[rigid-ion Morse (force field)] cubic BaZrO3 (Pm-3m), started as P4mm: shear modulus (Hill average) = 104.3 GPa, Young's modulus (Hill average) = 262.3 GPa, elastic constant C11 = 375.9 GPa, elastic constant C12 = 82.81 GPa, elastic constant C44 = 82.80 GPa, energy relative to the Pm-3m structure = 0.00 meV/atom; vs measured: shear modulus = 97.2 GPa (polycrystal, 96% dense, 298 K), Young's modulus = 240.5 GPa (polycrystal, 96% dense, 298 K)
[MACE-MPA-0 (machine-learned potential)] TlNbS3 (Pnma) (remark: doubtful: it relaxed to a cell whose proportions differ from the given one's by over 8%; without LO-TO splitting): top optical phonon = 420 cm-1